With DFT-PBEsol, we obtain for Cd2SiO4 (P-3m1) (on the lattice of Zn2SiO4) a theoretical bandgap of 2.18 eV.
Calculations on Ga₅P₄Sb (Imm2, orthorhombic) with DFT-HSE06 yield a theoretical bandgap of 1.40 eV.
With DFT-r2SCAN, we obtain for Cd₄Mg₂Se₅Te (P3m1, trigonal) (at 0.5 GPa) a theoretical bandgap of 0.69 eV.
With SCAN0, we obtain for Cs₂Na₂SeTe (P4mm, tetragonal) a theoretical bandgap of 3.74 eV.
With DFT-r2SCAN, we obtain for zinc-blende BeS (F-43m) (at 4.5 GPa) a theoretical bandgap of 3.49 eV. Experimentally, BeS (F-43m) at ambient pressure has a band gap of 5.5 eV.
Calculations on Pb₃Sn₂SeTe₄ (R3̄m, rhombohedral) with DFT-PBEsol yield a theoretical bandgap of 0.19 eV.
With DFT-HSE06, we obtain for MgRuPdIn (F4̄3m, cubic) (-1.6% biaxial strain in the (111) plane) a theoretical bandgap of 0.00 eV.
With DD-r2SCANH, we obtain for 4H-SiC (P63mc) (-1.5% biaxial strain in the (11-20) plane) a theoretical bandgap of 3.34 eV. Experimentally, unstrained SiC (4H, P63mc) has a band gap of 3.23 eV (approximate).
With DFT (LDA), we obtain for delafossite AgAlO₂ (R3̄m, rhombohedral) (+1.6% biaxial strain in the (0001) plane, other dimensions held) a theoretical bandgap of 1.42 eV. Measurements on unstrained AgAlO2 (3-layer polytype, R-3m) find a band gap of 3.2 eV (powder, diffuse reflectance).
With DFT (LDA), we obtain for NbAgNi₄ (F4̄3m, cubic) a theoretical bandgap of 0.00 eV.
With revTPSS, we obtain for CdZn4S3Te2 (R3m) a theoretical bandgap of 0.50 eV.
With DFT-HSE06, we obtain for IrAsO4 (I41md) (remark: doubtful) a theoretical bandgap of 0.42 eV.
Calculations on GeTe₂ (Fdd2, orthorhombic) with DFT-PBEsol yield a theoretical bandgap of 0.40 eV. Measurements on GeTe2 (phase not stated) find an optical gap of 0.82 eV (film, annealed at 100 °C, partly crystallised, Tauc plot).
With DFT-PBEsol, we obtain for Ni₆TaSb (Cmmm, orthorhombic) (on the lattice of Ni6BiSb) a theoretical bandgap of 0.00 eV.
With r2SCANh, we obtain for Na₂CdCl₄ (Cmmm, orthorhombic) (on the lattice of Na2CdBr4) a theoretical bandgap of 5.10 eV.
Calculations on MgGeP2 (I-42d) with M11 yield a theoretical bandgap of 5.95 eV. When MgGeP2 (sphalerite, F-43m) is measured, the band gap is 2.0 eV.